tetragonal CoBa₂S₂Br₂ (I4/mmm) (spins alternating (101) planes) was studied in PBE (remark: doubtful), where its net magnetic moment equals 0.00 μB/atom. Within PBEsol, orthorhombic Hf₂GeSiO₈ (Cmm2) (+3.6% shear strain between [001] and [100]) is found to have a computed smallest direct gap of 2.742 eV. cubic TiLaO₃ (+2.4% biaxial strain in the (001) plane, other dimensions held) was studied in r²SCAN, where its density of states within about 0.2 eV of the Fermi level equals 0.439 states/eV per atom, its energy relative to the unstrained cell equals 17.69 meV/atom and its mean in-plane stress, positive in tension equals 9.571 GPa. Within PBE+D3(BJ), CdCl2-type NiCl₂ (-2% biaxial strain in the (0001) plane) is found to have a computed band gap of 0.95 eV. As measured, unstrained NiCl2 (R-3m) has a band gap of 4.7 eV. Within r²SCAN, orthorhombic TiZrHf₂O₈ (C222) (+0.5% biaxial strain in the (001) plane) is found to have a computed band gap of 3.44 eV. SiC (P63/mmc) (+2% uniaxial strain along [11-20]) was studied in non-SCC DFTB (tight binding) (remark: without LO-TO splitting), where its highest zone-center phonon frequency equals 1144 cm-1. Measurements on unstrained SiC (3-layer polytype, F-43m) find a highest zone-centre phonon of 795 cm⁻¹ (Raman). Within AM05, Ta2WSi3C6 (P3m1) (remark: doubtful: it includes the strain energy of another functional's geometry) is found to have a formation energy of 0.15 eV/atom. Within PW91, tetragonal TiLaO₂S (P4/mmm) (remark: doubtful: it includes the strain energy of another functional's geometry) is found to have a formation energy of -2.59 eV/atom. Within LDA, rhombohedral BN (remark: without LO-TO splitting) is found to have a highest zone-center phonon frequency of 1390 cm-1. When BN (R3m) is measured, the highest zone-centre phonon is 1366 cm⁻¹ (rhombohedral, ABC stacking, powder, Raman spectroscopy). GaAl2B3N6 (P3m1) (+3% shear strain between [11-20] and [1-100]) was studied in AM05, where its computed band gap equals 3.36 eV. Within PET-OMat-S (machine-learned potential), Nb2CSn MAX phase (P63/mmc) is found to have a lowest optical phonon at the zone centre (negative if imaginary) of 69.17 cm⁻¹. Within LDA, ZnSnN2 (F-43m) (remark: doubtful: it includes the strain energy of another functional's geometry) is found to have an energy relative to the R3m order of 7.708 meV/atom. Ag2PdSn (Pm) was studied in PBEsol, where its lattice constant a equals 5.124 Å, its lattice constant b equals 4.644 Å, its lattice constant c equals 5.781 Å, its density equals 10.64 g/cm³, its mean distance to the nearest neighbour equals 2.834 Å and its β of the conventional cell equals 90.55 °. Within r²SCAN, orthorhombic Bi₄MnCrEu₂ (Imm2) is found to have a formation energy of -0.55 eV/atom. hexagonal NbTa₂N₃ (P-6) was studied in SevenNet-l3i5 (machine-learned potential), where its lowest optical phonon at the zone centre (negative if imaginary) equals 117.1 cm⁻¹. Within LDA, rhombohedral AlGa₆P₂As₅ (R3m) is found to have a hole mass (harmonic mean over directions) of 0.131 m_e.